DFT results

compound & space group & system & theory & remark & result & expt. \\
\hline
Ca$_{4}$GeN$_{4}$ & #14 & biaxial ε$_{∥}$ = -1.5%, (010) plane & r²SCAN & - & average volume per atom 15.0 Å3/atom & - \\
GeY2Sb2Te7 & P3m1 & -1.5% biaxial strain in the (0001) plane & rev-vdW-DF2 & - & average volume per atom 31.4 Å3/atom & - \\
2H-WSe2 & P63/mmc & - & rev-vdW-DF2 & - & average volume per atom 20.6 Å3/atom & volume = 20.26 Å³/atom (diffraction) \\
W$_{3}$MoSe$_{7}$Te & #156 & uniaxial strain ∥ [1-100]: +1% & GFN1-xTB (tight binding) & - & average volume per atom 19.2 Å3/atom & - \\
cesium tetrachloromercurate (Cs$_{2}$HgCl$_{4}$) & #4 & biaxial ε$_{∥}$ = +0.8%, (010) plane & PBEsol & - & average volume per atom 36.1 Å3/atom & unstrained Cs2HgCl4 (Pnma): volume = 35.38 Å³/atom (diffraction) \\
GeSi2N4 & Pm & at 1.5 GPa & HSE06@PBE & - & theoretical minimum direct band gap 5.458 eV & - \\
PtFe3 & P4/mmm & - & revPBE & - & N(E) within ~0.2 eV of E$_{F}$ 0.815 states/eV per atom; DOS spin polarization near E$_{F}$ -67.40 %; largest local spin magnetic moment μ$_{spin}$ 2.862 Bohr magnetons & PtFe3 (Cu3Au type, Pm-3m): ordered moment = 2.7 μB (for Fe, 4.2 K, atomically ordered) \\
GeBiSbS$_{4}$ & #119 & - & PBEsol & - & heat of formation -0.24 eV per atom & - \\
bismuth arsenide (BiAs) & #160 & - & revPBE & - & heat of formation -0.03 eV per atom & - \\
Cu$_{7}$Ni & #225 & - & PET-OMat-S (machine-learned potential) & - & bulk modulus B$_{0}$ 152 GPa & - \\
monoclinic zirconia & #14 & biaxial ε$_{∥}$ = +1.5%, (001) plane & PBE & - & E$_{strain}$ 5.783 meV per atom; average in-plane stress (tensile positive) 5.260 GPa & - \\
ScB$_{5}$N$_{6}$ & #187 & - & LDA & - & N(E) within ~0.4 eV of E$_{F}$ 0.123 states/eV per atom & - \\
2H-indium arsenide & - & biaxial ε$_{∥}$ = +1.5%, (0001) plane & GFN1-xTB (tight binding) & - & lowest zone-center optical phonon frequency (negative if imaginary) 19.07 cm⁻¹ & - \\
tetragonal perovskite SnTiO$_{3}$ & - & - & PBE+U & - & theoretical minimum direct band gap 2.343 eV & - \\
ordered Sn$_{0.5}$Ge$_{0.5}$O$_{2}$ & #65 & uniaxial strain ∥ [010]: -0.75% & PBE & doubtful & ε$_{s}$ 14.3 & - \\
SnGe$_{2}$SeTe$_{2}$ & #156 & under +3.6% shear between [0001] and [1-100] & PBE & - & theoretical minimum direct band gap 0.468 eV & - \\